tetragonal dibarium magnesium disilicate | a hybrid's calculation of manganese's light (HSE06 ΔSCF on r2SCAN+U's structure, scaled to measurement) | energy of Mn²⁺'s emission: 2.26 eV
Ca(H₂PO₂)₂ (calcium phosphinate) in C2/c, monoclinic | a hybrid's calculation of manganese's light (HSE06 ΔSCF on r2SCAN+U's structure, scaled to measurement) | energy of Mn²⁺'s emission: 2.12 eV